Task: estimate the r²SCAN result for CsRbSnO3 (space group C2/c).
Answer: magnetic moment 0.00 μB per atom

Task: estimate the r2SCAN, of the electrons alone, at long wavelengths result for InIrNbLi (space group F-43m).
Answer: refractive index 4.740 and birefringence 0.000

Task: estimate the r²SCAN result for BiSrO2I (space group Cmcm).
Answer: density 6.48 g/cm³, energy above competing phases -95 meV/atom and cohesive energy 4.22 eV/atom

Q: What does r2SCAN+rVV10 give for BiCa2 (space group I4/mmm)?
A: The volume is 32.6 Å³ per atom.
Experimentally, it has a volume of 30.71 Å³/atom (diffraction).

Q: What does HSE give for half-Heusler IrTiSb?
A: The calculated band gap is 1.69 eV.
In the lab, it shows an optical gap of 2.4 eV (diffuse reflectance).

Q: What does LDA give for In2Nb3Hf2Lu (space group P4/mmm)?
A: The magnetic moment is 0.00 μB per atom.

Q: What does r²SCAN give for SnWO4 (space group Cc)?
A: The volume is 16.0 Å³ per atom.
Measurements on SnWO4 (Pnna) find a volume of 13.65 Å³/atom (diffraction).

Task: estimate the GGA-PBEsol result for NbSeS (space group P6_3mc).
Answer: volume 19.8 Å³ per atom

Q: What does r2SCAN+rVV10 give for MgRbSF (space group P6_3mc)?
A: The density is 2.89 g/cm³, the energy above competing phases is 48 meV/atom and the cohesive energy is 4.02 eV/atom.

Task: estimate the GGA-PBEsol result for SrPdP (space group P-6m2).
Answer: volume 21.4 Å³ per atom

Q: What does r2SCAN+rVV10 give for Mn2CaAsP (space group P2_1/m)?
A: The density is 4.20 g/cm³, the energy above competing phases is 3 meV/atom and the cohesive energy is 4.09 eV/atom.

Q: What does r2SCAN+rVV10 give for Th2N2Se (space group P-3m1)?
A: The density is 9.42 g/cm³, the energy above competing phases is -299 meV/atom and the cohesive energy is 7.24 eV/atom.
Measurements on Th2N2Se (P-3m1) find a density of 9.43 g/cm³ (Ce2O2S type, X-ray density, X-ray diffraction).

Task: estimate the r²SCAN result for Na3PS4 (space group I-43m).
Answer: electronic permittivity 3.91, lowest optical vibration at Γ 73 cm⁻¹, highest vibration at Γ, with the longitudinal shift 557 cm⁻¹ and mean frequency of the polar vibrations 83 cm⁻¹

Q: What does r2SCAN+rVV10 give for ZrSiTe (space group P4/nmm)?
A: The share of sunlight that a flat surface absorbs is 56 %, the plasmonic quality −ε1/ε2 at 633 nm is 0.00 and the reflectance at 633 nm is 38 %.

Task: estimate the HSE result for Rb2N3I (space group P4/mbm).
Answer: calculated least direct gap 5.44 eV

Task: estimate the GGA-PBEsol result for Rh2Nb3Li17Te8 (space group P4/nmm).
Answer: density 4.32 g/cm³ and states at Fermi level 0.20 per eV per atom

Task: estimate the HSE result for SnRe3SbAs5 (space group Fmm2).
Answer: calculated least direct gap 1.68 eV and calculated band gap with spin-orbit coupling 1.42 eV

Q: What does r2SCAN+rVV10 give for In2Se2S (space group Cc)?
A: The magnetic moment is 0.00 μB per atom.

Q: What does r²SCAN give for RhCaRbH6 (space group F-43m)?
A: The density is 3.38 g/cm³, the energy above competing phases is 42 meV/atom and the cohesive energy is 2.95 eV/atom.

Task: estimate the r²SCAN result for Th3BiO2N2 (space group P-4m2).
Answer: magnetic moment 0.00 μB per atom

Q: What does r2SCAN+rVV10 give for Tl5S2I (space group P4/mbm)?
A: The hole mass in the heaviest direction is 0.43 mₑ, the holes' distance to the next band at their edge is 0.00 eV, the electrons' least distance to the next band, among the states near their edge is 0.72 eV, the holes' least distance to the next band, among the states near their edge is 0.00 eV and the mean mass of the heavier carrier is 0.35 mₑ.

Task: estimate the HSE result for YBS3 (space group R32).
Answer: calculated least direct gap 3.20 eV

Q: What does GGA-PBEsol give for Pd3Ca (space group Pm-3m)?
A: The formation energy is -0.48 eV per atom.

Task: estimate the r2SCAN, for the best-conducting or the mean polarisation result for In2PdBa (space group Cmcm).
Answer: energy of the lowest plasmon for the best-conducting or the mean polarisation 10.50 eV